DFT results

Mg6HfO8 (Fm-3m) by r2SCAN → electronic part of the relative permittivity at the r²SCAN level 3.15
H14SiC4N2F6 (P-1) by r2SCAN → electronic part of the relative permittivity at the r²SCAN level 2.15
alpha-bismuth triborate by r2SCAN → electronic part of the relative permittivity at the r²SCAN level 3.31 [experiment: electronic permittivity 3.3 (monoclinic, single crystal, along c, 300 K, polarized IR reflectivity)]
LiSi3P3 (Pbam) by r2SCAN → electronic part of the relative permittivity at the r²SCAN level 9.19
zinc silicate (Pbca) by r2SCAN → electronic part of the relative permittivity at the r²SCAN level 3.18
Ca2In2O5 (Ima2) by r2SCAN → electronic part of the relative permittivity at the r²SCAN level 3.91
ordered HgSn0.5Si0.5P2 (I-4) by r2SCAN → electronic part of the relative permittivity at the r²SCAN level 13.20
Ca2CdZn2Se5 (I-4m2) by r2SCAN → electronic part of the relative permittivity at the r²SCAN level 5.20